1. Ba₃B₂S₆ (C2/c, monoclinic): r2SCAN+rVV10 energy of formation -1.7 eV/atom
2. SrZn₂N₂ (P3̄m1, trigonal): r2SCAN energy of formation -0.4 eV/atom
3. Sr₂Hf₃S₈ (C2/m, monoclinic): r2SCAN+rVV10 energy of formation -2.0 eV/atom
4. Nb₃AsTe₃ (P6₃/m, hexagonal): r2SCAN energy of formation -0.6 eV/atom
5. ZnSc₄N₃ (P6₃/mmc, hexagonal): r2SCAN energy of formation -1.7 eV/atom
6. Ba₂NdSbO₆ (R3̄, rhombohedral): r2SCAN energy of formation -2.9 eV/atom
7. Lu₂V₂O₇ (P1, triclinic): r2SCAN+U energy of formation -3.2 eV/atom
8. BaFeTeO₆ (P312, trigonal): r2SCAN+U energy of formation -1.8 eV/atom
9. orthorhombic perovskite BaPuO₃: r2SCAN energy of formation -3.3 eV/atom; vs measured: formation enthalpy -1661 kJ/mol (a second-law value, by Knudsen-cell mass spectrometry)
10. KIn₃Cr₂O₈(OH)₆ (R3̄m, rhombohedral): r2SCAN energy of formation -1.6 eV/atom
11. Ba(AsF₆)₂ (P1, triclinic): r2SCAN+rVV10 energy of formation -2.8 eV/atom
12. LuH₃ (P3̄c1, trigonal): r2SCAN energy of formation -0.7 eV/atom
13. Ba(BF₄)F (Pmn2₁, orthorhombic): r2SCAN energy of formation -3.7 eV/atom
14. Ba₃SrSi₈O₈N₈ (P1, triclinic): r2SCAN energy of formation -2.3 eV/atom
15. Ba₂Cu₂ThS₅ (C2/m, monoclinic): r2SCAN energy of formation -1.8 eV/atom
16. Ca₃Co₂O₆ (C2/c, monoclinic): r2SCAN+U energy of formation -2.4 eV/atom
17. Y₂MgSe₄ spinel: r2SCAN+rVV10 energy of formation -2.0 eV/atom
18. Li₄(OH)₃Br (P2₁/m, monoclinic): r2SCAN energy of formation -1.7 eV/atom
19. perovskite LiNiH₃: r2SCAN energy of formation -0.3 eV/atom
20. Ca2Mg2As2O (I4/mmm): r2SCAN energy of formation -1.7 eV/atom
21. ZnMnCr₄S₈ (F4̄3m, cubic): r2SCAN energy of formation -1.1 eV/atom
22. Zr3WN6 (Cmc21): r2SCAN energy of formation -1.4 eV/atom
23. AgBiSeS (P63mc): r2SCAN+rVV10 energy of formation -0.3 eV/atom
24. MgIn2F8 (C2/m): r2SCAN energy of formation -3.1 eV/atom